First-principles data

Calculations on a neutral oxygen monovacancy (next to 2 Ca and 4 Mg) in calcium magnesium oxide (Ca₃MgO₄) (P4/mmm, no. 123) (32-atom supercell) with revTPSS yield a computed widest gap in the density of states around EF of 2.041 eV and a computed occupied-unoccupied gap of 0.851 eV.
With HSE06, we obtain for a 2D form of InGeS₃ a computed widest gap in the density of states around EF of 2.622 eV and a computed occupied-unoccupied gap of 2.622 eV.
With r2SCAN, we obtain for a neutral aluminum monovacancy (site 2 of 2) in Ga₄Al₂N₃P₃ (P2, no. 3) (24-atom supercell) a computed widest gap in the density of states around EF of 0.349 eV and a computed occupied-unoccupied gap of 0.000 eV.
Calculations on a neutral zinc monovacancy (site 3 of 3) in cadmium zinc sulfide (CdZn₆S₇) (C2, no. 5) (28-atom supercell) with HSE06 (remark: doubtful: the moment doesn't fit the electron count, so bands are partly filled on this k-mesh) yield a computed widest gap in the density of states around EF of 2.729 eV, a computed occupied-unoccupied gap of 0.000 eV, a total magnetization of the cell of 0.750 μB and a highest spin moment of any atom of 0.320 μB.
With evGW0@r2SCAN, we obtain for indium gallium aluminum arsenide (In₂GaAl₃As₆) (P1, no. 1) a computed widest gap in the density of states around EF of 1.566 eV and a computed occupied-unoccupied gap of 1.566 eV.
Calculations on a copper-for-silver substitution in silver iron sulfide (AgFeS₂) (I4̄2d, no. 122) (1 of 16 replaced) with HSE06 yield a computed widest gap in the density of states around EF of 1.788 eV, a computed occupied-unoccupied gap of 1.788 eV, a total magnetization of the cell of 0.000 μB and a highest spin moment of any atom of 3.769 μB. Experiment gives AgFeS2 (I-42d) a band gap of 0.88 eV (nanostructure, optical measurements on nanowire ensembles).
With optPBE-vdW, we obtain for a selenium-for-tellurium substitution (site 3 of 3) in GeBi₄STe₆ (P3̄m1, no. 164) (1 of 18 replaced) a computed widest gap in the density of states around EF of 0.472 eV and a computed occupied-unoccupied gap of 0.472 eV.
Calculations on chalcopyrite AgGaS₂ (I4̄2d, no. 122) with HSE06 yield a computed widest gap in the density of states around EF of 2.249 eV and a computed occupied-unoccupied gap of 2.249 eV. When it is measured, the band gap is 2.7 eV (300 K, thermal gap).